Simulation summary

Formula	Space group	System	Theory	Remark	Result	experiment
Ta2BiLuSe8	Cm, No. 8	-	HSE06 hybrid DFT	-	calculated E_g (direct) 1.287 eV	-
ordered MoTe1.5S0.5	-	free-standing 2D crystal, +4.8% in-plane biaxial strain	r²SCAN+SOC	-	strain energy per atom 54.38 meV per atom; avg. in-plane σ_2D (tension > 0) 4.810 N/m	-
orthorhombic TiBaO3	-	-2.4% (001) biaxial strain	GGA-PBEsol	-	strain energy per atom 17.91 meV per atom; average in-plane stress (tensile positive) -9.523 GPa	-
CuLi2As	Fm-3m, No. 225	-	vdW-DF-cx	without LO-TO splitting	highest Γ-point phonon frequency 401 cm⁻¹	-
ZnPbSSe	R3m, No. 160	-	PET-OMAD-S (machine-learned potential)	-	lowest optical-branch frequency at the BZ center (negative for an imaginary mode) 43.43 cm⁻¹	-
gamma-Ge3N4	Fd-3m	-	HSE06@PBE	-	calculated E_g (direct) 3.139 eV	-
ordered HfGe0.5Si0.5O4	I-4, No. 82	-	r2SCAN meta-GGA	-	harmonic average of the effective mass of holes over crystal directions 1.504 m0	-
alpha-quartz SiO2	P3221, No. 154	-	rSCAN	-	atomic volume 12.6 Å³/atom	volume = 12.58 Å³/atom (diffraction)
Fe21K2C6	Fm-3m, No. 225	-	GGA-PBE	-	formation energy per atom 0.42 eV/atom	-
LiBiO3	R-3c	+2% biaxial strain in the (0001) plane, other dimensions held	GGA-PBE	-	strain energy per atom 6.864 meV per atom; average in-plane stress (tensile positive) 4.581 GPa	-
Si3C	R3m, No. 160	[0001] axis strained uniaxially by -1%	GFN1-xTB (tight binding)	doubtful: it relaxed to a cell whose proportions differ from the given one's by over 8%	calculated electronic band gap 0.00 eV	-
Ga2Cd2O5	P-3m1, No. 164	-	rev-vdW-DF2	-	cell length a 3.119 Å; cell length c 12.69 Å; density 6.904 g/cm3; mean nearest-neighbour (NN) spacing 2.133 Å; shortest Ga–neighbor distance in the first coordination shell 1.929 Å; maximum first-shell bond length around gallium 1.929 Å	-
MgCs4As2Cl12	R-3m, No. 166	-	GGA-PBEsol	-	harmonic average of the effective mass of holes over crystal directions 1.838 m0	-
WMoS2Se2	Cm	+0.75% biaxial strain in the (100) plane	GFN1-xTB (tight binding)	doubtful: it relaxed to a cell whose proportions differ from the given one's by over 8%	harmonic average of the effective mass of holes over crystal directions 0.867 m0; strain energy per atom 1.244 meV per atom; average in-plane stress (tensile positive) 1.438 GPa	-
Ga2YLaO6	I-42m, No. 121	-	r2SCAN meta-GGA	-	atomic volume 11.3 Å³/atom	-
ordered PtNiGe0.5Si1.5	Pm, No. 6	-	GGA-PBEsol	-	electronic DOS in a window of about ±0.2 eV centered on the Fermi energy 0.281 states/eV per atom	-
ZnBaAsF	P4/nmm, No. 129	[100] axis strained uniaxially by -2.4%	PBE+D4	-	calculated electronic band gap 0.33 eV	-
AlCuRu	F-43m, No. 216	-1.5% (111) biaxial strain	PET-MAD-S 1.6 (machine-learned potential)	-	strain energy per atom 0.690 meV per atom; average in-plane stress (tensile positive) -0.512 GPa	-
AlPS4	P-42c, No. 112	+2.4% (001) biaxial strain	PBE+D3(BJ)	-	cell length a 5.821 Å; density 2.178 g/cm3; mean nearest-neighbour (NN) spacing 2.108 Å; shortest P–neighbor distance in the first coordination shell 2.074 Å; maximum first-shell bond length around phosphorus 2.074 Å	-
TaSi7C8	P3m1, No. 156	-	PET-OMat-S (machine-learned potential)	-	bulk elastic modulus 204 GPa	-
HfSnO3	R-3, No. 148	-	rev-vdW-DF2	-	electron effective mass m* 0.97 m0	-
WTaSi2C4	P3m1, No. 156	-2.4% (0001) biaxial strain	r2SCAN meta-GGA	-	relative change in the (0001) interplanar spacing 1.385 %	-
CrSbS3	-	free-standing 2D crystal	DFT-LDA	-	electronic DOS in a window of about ±0.2 eV centered on the Fermi energy 0.488 states/eV per atom; spin polarisation of the electronic states near the Fermi level 66.18 %; maximum spin magnetic moment on a single atom 2.413 μB	-
Al3PAs2	P3m1, No. 156	-	GW (G0W0@LDA)	-	calculated electronic band gap 1.78 eV	-